Simulation summary

Task: estimate the DFT (PBE) result for a sheet of GaS (remark: doubtful).
Answer: electron affinity χ 3.7 eV

Task: estimate the DFT (PBE) result for the (112̄0) Ga₂AlP₂As surface in P3m1, No. 156 (4.0-Å-thick slab).
Answer: electron affinity χ 3.7 eV

Q: What does r2SCAN+rVV10 give for an isolated sheet of α-titanium(III) chloride in R3̄, No. 148 (2 monolayers)?
A: The electron affinity χ is 5.3 eV.

Q: What does HSE06@PBE give for the (010) surface of Mg2CdHgTe4 in Cm (4.7 Å film)?
A: The electron affinity χ is 3.3 eV.

Q: What does HSE06 hybrid DFT give for the (11-20) surface of YLuSe2F2 in R-3m (8.1 Å film)?
A: The electron affinity χ is 2.7 eV.

Task: estimate the PBE+D3(BJ) result for an isolated sheet of Hf₃ZrSe₈ in P3̄m1, No. 164 (1 ML).
Answer: electron affinity χ 5.0 eV

Q: What does DFT (PBEsol) give for the (11-20) surface of Pb5S4Se in R-3m (4.2 Å film)?
A: The electron affinity χ is 3.1 eV.

Q: What does HSE06 hybrid DFT give for the (11-20) surface of Al3P2As in P3m1 (5.9 Å film)?
A: The electron affinity χ is 5.0 eV.

Task: estimate the DFT (PBEsol) result for the (112̄0) CaZn₂AsSb surface in P3m1, No. 156 (6.4-Å-thick slab).
Answer: electron affinity χ 3.5 eV

Task: estimate the DFT-LDA result for the (100) In₂GaAs₃ surface in Imm2, No. 44 (8.4-Å-thick slab).
Answer: electron affinity χ 4.0 eV

Task: estimate the DFT (PBEsol) result for the (110) zinc-blende indium(III) phosphide surface (4.2-Å-thick slab).
Answer: electron affinity χ 3.7 eV
Experiment gives the (110) surface of InP (F-43m) an electron affinity of 4.4 eV ((110) face, derived from the photoelectric threshold).

Q: What does DFT (PBE) give for the (112̄0) zinc germanium nitride surface in R3m, No. 160 (4.8-Å-thick slab)?
A: The electron affinity χ is 5.1 eV.

Task: estimate the DFT (PBEsol) result for the (100) GaAl₄P₅ surface in I4̄, No. 82 (13.0-Å-thick slab).
Answer: electron affinity χ 4.8 eV

Q: What does r2SCAN meta-GGA give for an isolated sheet of Mo₃WSe₆Te₂ (remark: doubtful)?
A: The electron affinity χ is 3.7 eV.

Task: estimate the DFT (PBE) result for the (11-20) surface of AlGaO3 in R3c (9.7 Å film).
Answer: electron affinity χ 4.7 eV

Task: estimate the PBE+D3 result for an isolated sheet of indium monotelluride in R3m, No. 160 (3 monolayers) (remark: doubtful).
Answer: electron affinity χ 4.1 eV